Calculated properties

Crystal & Symmetry & System & Functional & Remark & Calculated bandgap energy [eV] & expt. \\
\hline
SnSi$_{3}$C$_{2}$Ge$_{2}$ & Cm, #8 & uniaxial [001] strain of +2% & DFT (PBE) & - & 0.00 & - \\
MgZnO2 & P3m1 & - & HSE06@PBE & - & 3.39 & Mg0.5Zn0.5O (alloy): band gap = 4.5 eV (film, metastable solid solution) \\
Ga$_{2}$AlN$_{3}$ & P6$_{3}$mc, #186 & - & r2SCAN meta-GGA & - & 2.77 & Ga2AlN3 (alloy, P63mc): band gap = 4.09 eV (film, photoluminescence peak) \\
wurtzite InAs & P63mc & - & HSE06 hybrid DFT & - & 0.23 & InAs (wurtzite, P63mc): band gap = 0.48 eV (nanostructure, 10 K, polarized photocurrent spectroscopy) \\
Hf$_{2}$TiN$_{3}$ & I4/mmm, #139 & - & revTPSS & - & 0.00 & - \\
KCuH$_{3}$ & I4/mcm, #140 & uniaxial [110] strain of +1.2% & HSE06 hybrid DFT & doubtful: the step to a band edge, which was taken from another method's bands, may not hold here & 0.00 & - \\
InAl5N6 & P3m1 & - & HSE06 hybrid DFT & - & 2.63 & - \\
Pb$_{3}$GeSn$_{2}$ & P3m1, #156 & - & rev-vdW-DF2 & - & 0.00 & - \\
orthorhombic germanium(II) sulfide & - & - & DFT (PBE) & - & 1.32 & band gap = 1.65 eV (orthorhombic, direct) \\
ScBiMn$_{2}$O$_{6}$ & R3, #146 & uniaxial [0001] strain of +3.6% & PBE0 & - & 1.52 & - \\
TiSi$_{2}$TaC$_{4}$ & P3m1, #156 & ε$_{biax}$ = -0.8% in the (11$\bar{2}$0) plane & BLYP & - & 0.00 & - \\
Ruddlesden–Popper KLaTiO$_{4}$ & - & - & HSE06 hybrid DFT & - & 4.03 & band gap = 4.09 eV (powder) \\